First-principles data

1. AgFeCo₄O₈ (R3m): PBE+U net spin moment 0.1 μ_B/atom
2. MgCoGeO4 (Imma): LDA (remark: doubtful: it includes the strain energy of another functional's geometry) ΔEf -2.0 eV atom⁻¹
3. InLiO (P4/mmm), under biaxial strain of +1.6% in the (110) plane, other dimensions fixed: PBE density of states within about 0.2 eV of the Fermi energy 0.146 states/eV per atom
4. Au₃CuIn₂ (P6̄m2), under 12 GPa pressure: PBEsol volume per atom 16 A^3/atom
5. AlBAs₂ (P6̄m2): PBE+rVV10L (remark: doubtful: it relaxed to a cell whose proportions differ from the given one's by over 8%) volume per atom 23 A^3/atom
6. ordered Ta₀.₅Nb₀.₅C (P4/mmm): AM05 volume per atom 11 A^3/atom
7. Mn₆RuPtC₂ (P4/mmm): revTPSS (remark: doubtful) net spin moment 0.8 μ_B/atom
8. MgZnIn₄O₈ (F4̄3m): PET-OMat-S (machine-learned potential) volume per atom 13 A^3/atom
9. Zr₄CoHg (I422): PBE volume per atom 20 A^3/atom
10. Sn₃Se₄S₂, 2D sheet: r2SCAN ionization potential (IP) 6.5 eV
11. NiTaSe₂Te₂ (P6̄m2): rVV10 ΔEf -0.4 eV atom⁻¹
12. Pb2HfTiO6 (I4mm): PBE volume per atom 14 A^3/atom
13. tsumoite (bismuth monotelluride), constrained to the SbTe lattice: rVV10 polycrystalline shear modulus in the Voigt-Reuss-Hill approximation 25.65 GPa, Young's modulus E in the Hill approximation 65.91 GPa, elastic constant C11 87.32 GPa, elastic constant C12 27.60 GPa, elastic constant C13 40.35 GPa, elastic constant C33 68.32 GPa
14. Na2CaOF2 (P4/mmm), -0.5% biaxial strain in the (001) plane: PBEsol (remark: without LO-TO splitting) highest-frequency Γ mode without LO–TO splitting 396 cm⁻¹
15. Hg3Zn3SSe5 (P3m1): HSE06 calculated E_gap 0.5 eV
16. Ta₂NbC₃ (P3̄m1): PBE unit-cell parameter a 3.166 Å, lattice parameter c 7.763 Å, theoretical density 12.09 g/cm³, average nearest-neighbour interatomic distance 2.232 Å
17. RuCuAl (F4̄3m): RPBE softest optical mode frequency at q = 0 (negative if unstable) 202.1 cm⁻¹
18. ZrAl (Pm3̄m), constrained to the ZrRh lattice: PBE density of states within about 0.2 eV of the Fermi energy 1.052 states/eV per atom, ⟨vF⟩ 3.497 10⁵ m/s
19. YSc₄InN₆ (P4mm): PBEsol ΔEf -1.6 eV atom⁻¹
20. Hf₄TaC₅ (R3̄m): r2SCAN density of states within about 0.2 eV of the Fermi energy 0.182 states/eV per atom
21. HfS2 (P21/c): SevenNet-0 (machine-learned potential) polycrystalline shear modulus in the Voigt-Reuss-Hill approximation 34.02 GPa, Young's modulus E in the Hill approximation 86.98 GPa
22. ScInGa₂O₆ (R3), (0001) biaxial strain, ε = +2.25%: r2SCAN electron effective mass m* 0.30 mₑ
23. CdMgC₂S₆ (R3̄), (0001) biaxial strain, ε = -0.5%: r2SCAN electron effective mass m* 0.53 mₑ
24. zinc-blende boron phosphide (F4̄3m), -2% uniaxial deformation along [110]: PBE (remark: without LO-TO splitting) highest-frequency Γ mode without LO–TO splitting 823 cm⁻¹; vs observed: unstrained BP (zinc blende, F-43m): highest zone-centre phonon = 794 cm⁻¹ (300 K, Raman scattering)